Simulation summary

compound  symmetry  system  functional  remark  result  measured
Mg<sub>2</sub>ScVO<sub>6</sub> (magnesium scandium vanadium oxide)  #146  -  PBEsol  without LO-TO splitting  top zone-centre optical mode 728 1/cm  -
Nb<sub>6</sub>Sn<sub>2</sub>As (niobium tin arsenide)  #189  -  PET-MAD-S 1.6 (machine-learned potential)  -  minimum optical phonon frequency ω<sub>min</sub> at the Γ point (imaginary modes negative) 67.96 1/cm  -
Hf<sub>2</sub>TiVO<sub>8</sub> (hafnium titanium vanadium oxide)  #25  at p = 3 GPa  PBEsol  -  net magnetic moment μ 0.08 μB per atom  -
Cd<sub>2</sub>Zn<sub>3</sub>SSe<sub>4</sub>  #160  -  r2SCAN+D3(BJ)  -  calculated lowest direct bandgap 1.305 eV  -
CaInAlSe<sub>4</sub> (calcium indium aluminum selenide)  #82  -2% isotropic strain within the (100) plane  r2SCAN  -  calculated lowest direct bandgap 2.955 eV  -
Mg<sub>2</sub>YSbO<sub>6</sub>  #146  under +2.4% shear between [0001] and [1-100]  TASK  -  electron band mass 0.62 m_0  -
Y<sub>8</sub>P<sub>4</sub>TeSe<sub>3</sub>  #44  -  r2SCAN  -  a-axis lattice constant 4.031 Å; cell length b 27.58 Å; c-axis lattice parameter 6.979 Å; volumetric mass density 5.135 g/cm3; average nearest-neighbor distance 2.830 Å; shortest P nearest-neighbour distance 2.757 Å  -
Sn<sub>4</sub>SSe<sub>2</sub>Te  #119  -  PET-MAD-S 1.6 (machine-learned potential)  -  V/N 28.2 Å^3/atom  -
Hf-Pd-Ni compound Hf<sub>3</sub>PdNi<sub>2</sub>  #123  -  PBEsol  -  K<sub>0</sub> 165 GPa  -
Cu<sub>2</sub>CdSiSe<sub>4</sub>  #121  -  PBEsol  -  V/N 22.0 Å^3/atom  -
KRhF<sub>6</sub> (potassium rhodium fluoride)  #148  (10-10) biaxial strain, ε<sub>∥</sub> = +2%, ε<sub>⊥</sub> = 0  HSE06  -  net magnetic moment μ 0.25 μB per atom  -
Sc-Ir-Co compound ScIrCo<sub>2</sub>  #123  -  LAK  doubtful: a missing or small moment may come from starting with too little spin, or none  V/N 13.7 Å^3/atom  -
MnFeGe (manganese iron germanide)  #59  (001) biaxial strain, ε<sub>∥</sub> = +2.4%, ε<sub>⊥</sub> = 0  PBEsol  -  D(E) averaged from about 0.2 eV below to about 0.2 eV above E<sub>F</sub> 0.594 states/eV per atom; spin polarization near E<sub>F</sub> -45.58 %; max. atomic spin moment m<sub>s</sub> 2.845 Bohr magnetons; magnetocrystalline anisotropy energy (positive for an easy axis) -0.080 meV atom⁻¹; magnetocrystalline anisotropy energy density (positive for an easy axis) -0.966 MJ/m³; orbital moment m<sub>orb</sub> of the most strongly magnetic element 0.027 Bohr magnetons  -
Zr-Al compound Zr<sub>5</sub>Al<sub>3</sub>  #140  -1.5% [001] uniaxial strain  r2SCAN  -  V/N 20.4 Å^3/atom  -
ZnSnCl<sub>6</sub> (zinc tin chloride)  #148  -  HSE06  -  calculated bandgap energy 3.16 eV  -
MgPb<sub>2</sub>SnS<sub>4</sub> (magnesium lead tin sulfide)  #12  -  PET-OMat-S (machine-learned potential)  -  minimum optical phonon frequency ω<sub>min</sub> at the Γ point (imaginary modes negative) 47.58 1/cm  -
LaFCl<sub>2</sub>  #160  -  DD-PBE0  -  calculated lowest direct bandgap 7.459 eV  -
Ca<sub>2</sub>Sc<sub>2</sub>O<sub>5</sub> (calcium scandium oxide)  #123  -  MN12-SX  -  calculated bandgap energy 3.63 eV  -
Sc<sub>2</sub>Rh<sub>4</sub>Cu<sub>2</sub>B (scandium rhodium copper boride)  #139  -  PBEsol  -  minimum optical phonon frequency ω<sub>min</sub> at the Γ point (imaginary modes negative) 111.2 1/cm  -
Cu8Ru  I4/mmm  -  WC  -  enthalpy of formation 0.14 eV/atom  -
Mn<sub>2</sub>Cl<sub>2</sub>BrI  #8  magnetic ordering: 120° spiral  optB86b-vdW+U  -  max. atomic spin moment m<sub>s</sub> 4.614 Bohr magnetons; energy relative to the solution from a ferromagnetic initial guess -0.296 meV per Mn atom  -
C4N5S3  P-1  +2% uniaxial strain along [010]  r2SCAN+D3(BJ)  -  V/N 13.7 Å^3/atom  unstrained C4N5S3 (P-1): volume 14.26 Å³/atom (293 K, diffraction)
RbAg<sub>3</sub>I<sub>6</sub> (rubidium silver iodide)  #65  -  OFR2  doubtful: it includes the strain energy of another functional's geometry  enthalpy of formation -0.60 eV/atom  -
Sr<sub>2</sub>Sc<sub>2</sub>O<sub>5</sub> (strontium scandium oxide)  #123  -2% [100] uniaxial strain  HSE06  doubtful  orientationally averaged effective hole mass (harmonic average) 1.124 m_0  -
C<sub>13</sub>H<sub>10</sub>N<sub>4</sub>O<sub>5</sub>  #5  -3% isotropic strain within the (010) plane  rVV10  -  calculated bandgap energy 1.60 eV  -
K5AuAs2  R-3m  -  PBEsol  -  G<sub>H</sub> 8.14 GPa; isotropic Young's modulus in the Voigt–Reuss–Hill (VRH) scheme 21.50 GPa; elastic stiffness c11 35.89 GPa; elastic stiffness c12 17.37 GPa; elastic stiffness c13 5.74 GPa  -
TaTe<sub>2</sub> (tantalum telluride)  #205  -  PBEsol  -  calculated bandgap energy 0.00 eV  TaTe2 (C2/m): band gap 0 eV (metallic, no gap)
Ru<sub>2</sub>PdNiSiGe<sub>3</sub>  #6  -  HSE12s  doubtful: it includes the strain energy of another functional's geometry  total-energy difference E − E(ordered Cm) -0.156 meV atom⁻¹  -
2H-SnS<sub>2</sub>  -  under +2.4% shear between [1-100] and [11-20]  LDA  -  orientationally averaged effective hole mass (harmonic average) 1.120 m_0  -
ZnS (zinc sulfide)  #194  -  CHGNet 0.3.0 (machine-learned potential)  -  total energy per atom referenced to the wurtzite (B4) structure 305.3 meV atom⁻¹  -
tetragonal Mo2B  I4/mcm  +0.5% biaxial strain in the (001) plane  r2SCAN  -  D(E) averaged from about 0.2 eV below to about 0.2 eV above E<sub>F</sub> 0.662 states/eV per atom; strain energy E<sub>s</sub> 1.014 meV atom⁻¹; mean in-plane stress σ<sub>∥</sub> (positive = tensile) 2.559 GPa  -
Ba<sub>4</sub>N<sub>2</sub>S  #227  -  PBEsol+D3(BJ)  -  V/N 29.3 Å^3/atom  -